{"formula": "C10H12N2O8S2", "sg": "P-1", "case": "-2% biaxial strain in the (001) plane", "xc": "HSE06+D3", "cell volume per atom [Å³/atom]": 10, "measured": "unstrained C10H12N2O8S2 (P-1): volume 10.53 Å³/atom (diffraction)"}
{"formula": "La2Li3AlSn4", "sg": "P-4m2, no. 115", "xc": "PET-OMat-S (machine-learned potential)", "cell volume per atom [Å³/atom]": 23}
{"formula": "quaternary Heusler MnRhCoSn", "sg": "F-43m", "xc": "SOGGA11", "cell volume per atom [Å³/atom]": 15}
{"formula": "PtNO2F6", "sg": "Cmmm, no. 65", "case": "at 2 GPa", "xc": "rev-vdW-DF2", "cell volume per atom [Å³/atom]": 12}
{"formula": "CuAgC4N6", "sg": "Amm2, no. 38", "xc": "r2SCAN", "cell volume per atom [Å³/atom]": 14}
{"formula": "ScB12", "sg": "Fm-3m", "case": "at 6 GPa", "xc": "BEEF-vdW", "cell volume per atom [Å³/atom]": 8, "measured": "ScB12 (Fm-3m) at ambient pressure: volume 7.80 Å³/atom (diffraction)"}
{"formula": "NiCu4", "sg": "P4_2/m, no. 84", "case": "at 4 GPa", "xc": "PBEsol", "cell volume per atom [Å³/atom]": 11}
{"formula": "AgAlSe2", "sg": "P42/m", "xc": "SevenNet-0 (machine-learned potential)", "cell volume per atom [Å³/atom]": 34, "measured": "AgAlSe2 (I-42d): volume 23.83 Å³/atom (diffraction)"}
{"formula": "TaSe5", "sg": "Cmcm, no. 63", "case": "-0.5% equibiaxial strain in (100)", "xc": "r2SCAN+D3(BJ)", "cell volume per atom [Å³/atom]": 25}
{"formula": "NbRuFeIn", "sg": "F-43m, no. 216", "xc": "vdW-DF", "cell volume per atom [Å³/atom]": 16}
{"formula": "Rh5Pd", "sg": "P-3m1", "xc": "N12", "cell volume per atom [Å³/atom]": 14}
{"formula": "ScInGa2N4", "sg": "P4/mmm, no. 123", "xc": "SCAN", "cell volume per atom [Å³/atom]": 11}
{"formula": "TlYbSe2", "sg": "P6_3/mmc, no. 194", "xc": "PBEsol", "cell volume per atom [Å³/atom]": 27}
{"formula": "LaHg2Cd", "sg": "Fm-3m, no. 225", "xc": "r2SCAN", "cell volume per atom [Å³/atom]": 25}
{"formula": "Y2SiGe", "sg": "Amm2", "xc": "MACE-MPA-0 (machine-learned potential)", "cell volume per atom [Å³/atom]": 22}
{"formula": "Ru7Rh2Ni", "sg": "P3m1, no. 156", "xc": "r2SCAN", "cell volume per atom [Å³/atom]": 13}